Computed values

Task: estimate the PET-MAD-S 1.6+D3(BJ) (machine-learned potential) result for Cs2PtF4Br2 (I4/mmm).
Answer: average volume per atom 23.6 A^3/atom

Task: estimate the OFR2 result for BiIn4Sb3 (I4mm, No. 107).
Answer: average volume per atom 28.7 A^3/atom

Q: What does PBEsol give for Ba3O9W2 (R-3c, No. 167)?
A: The average volume per atom is 14.6 A^3/atom.
Measurements on it find a volume of 14.77 Å³/atom (diffraction).

Q: What does HSE06 give for Al2As3In (Cmc2_1, No. 36)?
A: The average volume per atom is 24.6 A^3/atom.